DFT results

formula	space group	system	method	remark	result	measured
Pb8SSe4Te3	Pm, monoclinic	-	r²SCAN+rVV10	-	density 8.010 g/cm³; mean distance to the nearest neighbour 3.028 Å; lattice constant a 8.950 Å; lattice constant b 4.424 Å; lattice constant c 12.50 Å; β of the conventional cell 90.16 °	-
TiNbSiGe	Pm, monoclinic	-	DFT (LDA)	-	formation energy -0.62 eV/atom	-
Ge15Si	Pm	at 3 GPa	WC	doubtful: the gap is so narrow that the bands may be crossed or inverted	calculated smallest direct gap 0.058 eV	-
Al4Te2SeS	-	sheet	DFT (LDA)	-	mean distance to the nearest neighbour 2.439 Å; height between the outermost atoms 5.300 Å; lattice constant a 3.822 Å; lattice constant b 6.567 Å; mean distance from the Al site to its 4 nearest neighbours 2.519 Å	-
ZnHF	F-43m, cubic	-	PBE+rVV10L	-	volume 10.1 Å³/atom	-
1T-platinum(IV) selenide	P-3m1, trigonal	-	PBE+D3(BJ)	doubtful	mean Fermi velocity 4.291 10⁵ m/s	-
monoclinic NaOH	P21/m	+0.75% biaxial strain in the (010) plane	DFT (r2SCAN)	-	electron effective mass 0.49 m_e	-
SnHfS2Se2	-	isolated sheet, uniaxial strain εyy = +1.5%, y in-plane and ⊥ shortest lattice vector	DFT-PBEsol	-	calculated band gap 0.00 eV	-
TlScS2	P63/mmc	+1% biaxial strain in the (0001) plane	DFT (r2SCAN)	-	calculated band gap 1.11 eV	unstrained TlScS2 (P63/mmc): band gap 1.51 eV (optical)
MnCo3Fe4	Cmmm, orthorhombic	-	DFT-PBE	-	density 8.159 g/cm³; mean distance to the nearest neighbour 2.468 Å; lattice constant a 5.712 Å; lattice constant b 11.42 Å; lattice constant c 2.840 Å; mean distance from the Mn site to its 14 nearest neighbours 2.632 Å	-
Ge2N2O	Cmc21, orthorhombic	+1.5% biaxial strain parallel to (001)	PET-OMat-S (machine-learned potential)	-	volume 14.6 Å³/atom	unstrained Ge2N2O (Cmc21): volume 13.68 Å³/atom (diffraction)
ScSbSe3	-	isolated sheet	DFT (LDA)	-	hole mass (harmonic mean over directions) 0.354 m_e	-
Al4Se3S	P3m1, trigonal	-0.8% biaxial strain parallel to (0001)	RPBE+D3+SOC	-	calculated smallest direct gap 2.431 eV	-
GeSi3	Fmm2, orthorhombic	+2% biaxial strain parallel to (100)	DFT-PBE	-	energy relative to the unstrained cell 8.846 meV/atom; mean in-plane stress, positive in tension 3.092 GPa	-
orthorhombic perovskite magnesium metagermanate	-	+0.5% biaxial strain parallel to (001)	HSE06@PBE	-	calculated band gap 4.61 eV	unstrained MgGeO3 (Pbca): optical gap 5.68 eV (polycrystal, 295 K, diffuse reflectance)
Al4TeSeP2	Fmm2	-	DFT-PBEsol	-	volume 20.8 Å³/atom	-
AgLiTe	F-43m, cubic	-	MACE-MPA-0 (machine-learned potential)	-	formation energy -0.58 eV/atom	-
TaSbO5	P2/m, monoclinic	-	HSE06@PBE	-	calculated smallest direct gap 3.439 eV	-
Cu3Co3MnNb	P-4m2, tetragonal	-	DFT-PBEsol	-	largest spin moment on one atom 3.319 μB	-
15R-SiC	R3m	+2.4% biaxial strain in the (0001) plane	PET-OMAD-S+D3(BJ) (machine-learned potential)	-	energy relative to the unstrained cell 20.49 meV/atom; mean in-plane stress, positive in tension 12.83 GPa	-
Cu4CoIrMoW	Amm2, orthorhombic	+1% biaxial strain parallel to (001)	rev-vdW-DF2	-	density of states within about 0.2 eV of the Fermi level 0.955 states/eV per atom	-
Cr4BiLiO8	I-4m2, tetragonal	+3.6% strain applied along the [100] axis	PW91	doubtful	hole mass (harmonic mean over directions) 1.710 m_e	-
Al3Pd2CoTb3	Imm2, orthorhombic	-	DFT-PBE	-	formation energy -0.67 eV/atom	-
AuLiTe	Fddd, orthorhombic	-	DFT-PBE	without LO-TO splitting	highest zone-center phonon 286 cm-1	-
SnHfBa4O8	C2/m, monoclinic	-	SevenNet-0 (machine-learned potential)	without LO-TO splitting	highest zone-center phonon 673 cm-1	-
AlGa4P5	Imm2, orthorhombic	-2.4% biaxial strain parallel to (001)	PET-OMat-S (machine-learned potential)	-	energy relative to the unstrained cell 10.07 meV/atom; mean in-plane stress, positive in tension -3.319 GPa	-
SnTa3S6	P63/mcm, hexagonal	-2.4% (11-20) biaxial strain, out-of-plane dimension fixed	DFT-PBEsol	-	energy relative to the unstrained cell 13.40 meV/atom; mean in-plane stress, positive in tension -4.443 GPa	-
Al5GaP6	P3m1, trigonal	-	DFT-PBE	doubtful: it includes the strain energy of another functional's geometry	formation energy -0.62 eV/atom	-
Ga5As4Sb	Cm, monoclinic	-	DFT-PBEsol	doubtful: the gap is so narrow that the bands may be crossed or inverted	calculated band gap 0.13 eV	-
SnCuAgSe3	Cm, monoclinic	-1.5% strain applied along the [100] axis	MACE-MPA-0 (machine-learned potential)	-	energy relative to the unstrained cell 0.931 meV/atom; uniaxial stress, positive in tension -0.754 GPa	-
AgRbS	P4/nmm, tetragonal	-	PBEsol+D3(BJ)	-	lowest optical phonon at the zone centre (negative if imaginary) 64.94 cm⁻¹	-
AlGa3O6	R3, rhombohedral	+3.6% strain applied along the [11-20] axis	revPBE	-	calculated band gap 3.17 eV	Al0.5Ga1.5O3 (alloy, monoclinic beta, C2/m): band gap 5.15 eV (film, XPS energy loss onset)